First-principles data

Crystal & Symmetry & System & Theory & Remark & Result & measured \\
\hline
Mn$_2$FeCo & P4mm, #99 & (110) in-plane biaxial strain of +1.5% & PBE & - & lattice parameter a 2.822 Å; c-axis lattice parameter 5.866 Å; ρ 7.990 g cm⁻³; ⟨d$_{NN}$⟩ 2.437 Å; shortest Mn nearest-neighbour distance 2.446 Å; longest Mn bond length in the first coordination shell 2.528 Å & - \\
TiReS$_3$Se & P3m1, #156 & - & PBE+D3(BJ) & - & ρ 6.140 g cm⁻³; ⟨d$_{NN}$⟩ 2.422 Å; lattice parameter a 3.296 Å; c-axis lattice parameter 11.77 Å; Ti-site bond length averaged over the 6 nearest neighbours 2.473 Å & - \\
ThTi$_2$O$_6$ & C2/c, #15 & +0.5% axial strain in the [010] direction & r2SCAN & - & softest optical mode frequency at q = 0 (negative if unstable) 74.47 1/cm; direction-averaged optical dielectric constant 5.238; directionally averaged long-wavelength refractive index 2.289 & - \\
wurtzite CdSe & - & - & LDA & - & atomic volume 27.0 Å³/atom & volume = 28.05 Å³/atom (diffraction) \\
ordered InTe$_{0.125}$Se$_{0.125}$S$_{0.75}$ & Cm, no. 8 & -1.5% biaxial (010) strain at constant perpendicular cell length & r2SCAN & - & CBM effective mass 0.36 m_e & - \\
Hg$_2$SeTe & P3m1, #156 & - & PBE & doubtful & elastic constant C$_{44}$ 10.32 GPa; Poisson's ratio (Hill) 0.356; polycrystalline longitudinal sound velocity 2.670 km/s; speed of sound (shear waves, polycrystal) 1.264 km/s; θ$_D$ from the mean sound velocity 130.4 K & - \\
MnCr$_2$CoB$_2$ & Cm, #8 & - & PBE & - & D(E) averaged from about 0.2 eV below to about 0.2 eV above E$_F$ 0.638 states/eV per atom & - \\
W & P6$_3$/mmc, #194 & - & PW91 & - & atomic volume 16.5 Å³/atom & W (Im-3m): volume = 15.85 Å³/atom (298 K, diffraction) \\